{"formula": "monoclinic ZrAgPO₅", "sg": "C2/c", "xc": "r2SCAN+D3(BJ)", "CBM effective mass [m_0]": 0.55}
{"formula": "cubic Cu₃N (copper nitride)", "sg": "Pm3̄m", "case": "+2.25% isotropic strain within the (001) plane", "xc": "PBEsol", "average volume per atom [Å^3/atom]": 14, "experimental value": "unstrained Cu3N (Pm-3m): volume 13.87 Å³/atom (diffraction)"}
{"formula": "trigonal Mo₃RuC₂N₂", "sg": "P3̄m1", "xc": "PBEsol", "remark": "without LO-TO splitting", "highest phonon wavenumber at q = 0 (without LO–TO splitting) [cm⁻¹]": 692}
{"formula": "tetragonal AgHg₂InS₄ (silver mercury indium sulfide)", "sg": "I4̄2m", "case": "uniaxially strained by +2% along [001]", "xc": "PBEsol", "remark": "without LO-TO splitting", "highest phonon wavenumber at q = 0 (without LO–TO splitting) [cm⁻¹]": 297}